Computed values

According to DFT-PBEsol, Ti2Co3Ir3 [R-3m] (1 + 1 superlattice) has a bulk modulus of 280 GPa.
At the DFT-HSE06 level, Na2O3Si [Cmc2_1, #36] shows a calculated density of 2.618 g cm⁻³, an average nearest-neighbor distance ⟨d_NN⟩ of 1.844 Å, a unit-cell edge length a of 10.54 Å, a lattice constant b of 6.094 Å, a c of 4.821 Å and a mean nearest-neighbour (NN) distance of silicon for a coordination number of 4 of 1.637 Å. In the lab, Na2O3Si (Cmc21) shows a density of 2.614 g/cm³ and a = 10.43, b = 6.02, c = 4.81 Å (diffraction, on the paper's own axes).
At the HSE03 level, intermetallic HfMn4Zn [F-43m, #216] shows a N(E) within ~0.4 eV of E_F of 0.823 states/eV per atom.
At the DFT-r2SCAN level, Ba2SrMgSe2S2 [Pm] (3 + 3 superlattice) shows a directional harmonic mean hole mass ⟨1/m_h*⟩⁻¹ of 0.666 m_e.